First-principles data

formula & space group & functional & calculated band gap E_g [eV] & experiment \\
\hline
KVMoO6 & Cm & DD-r²SCANH with spin-orbit coupling & 4.91 & - \\
Mg₄P₆ON₁₂ & I4̄3m & hybrid DFT (HSE06) & 5.33 & - \\
Al6O3(PO4)4 & C2 & DFT (r2SCAN) & 5.80 & - \\
Sc₂S₃ (scandium sesquisulfide) & C2/m & hybrid DFT (HSE06) & 1.50 & Sc2S3 (Fddd): band gap = 2.8 eV \\
PtO2 & Cmce & rev-vdW-DF2 & 1.38 & PtO2 (P-3m1): band gap = 1.8 eV (nanostructure, quoted from Jin et al.) \\
Au2Sb2TeSe & P-1 & hybrid DFT (HSE06) & 0.35 & - \\
pyrochlore bismuth platinate & - & DFT (r2SCAN) & 1.03 & - \\
Sr3Sn2O7 & Cmc21 & DFT (r2SCAN) & 3.17 & - \\
wurtzite cadmium(II) oxide & - & hybrid DFT (HSE06) & 1.11 & CdO (Fm-3m): optical gap = 2.1 eV (mostly optical data, may exceed electronic gap) \\
Al₂Rh₄O₉ & P321 & hybrid DFT (HSE06) & 3.11 & - \\
LiBO2 & P21/c & an optimally tuned hybrid & 9.67 & optical gap = 7.56 eV (vacuum-UV transmission cutoff) \\
Hf2Zr2Ta2O13 & C2/m & hybrid DFT (HSE06) & 4.24 & - \\
In₄Ge₄O₁₃F & F4̄3m & DFT (r2SCAN) & 0.00 & - \\
Bi2Ti4O11 & C2/c & DFT (r2SCAN) & 2.56 & optical gap = 3.24 eV (monoclinic, powder, UV-Vis diffuse reflectance) \\
Sc2OSe2 & C2/m & hybrid DFT (HSE06) & 1.26 & - \\
Mo₃CH₂ & Immm & DFT (r2SCAN) & 0.00 & - \\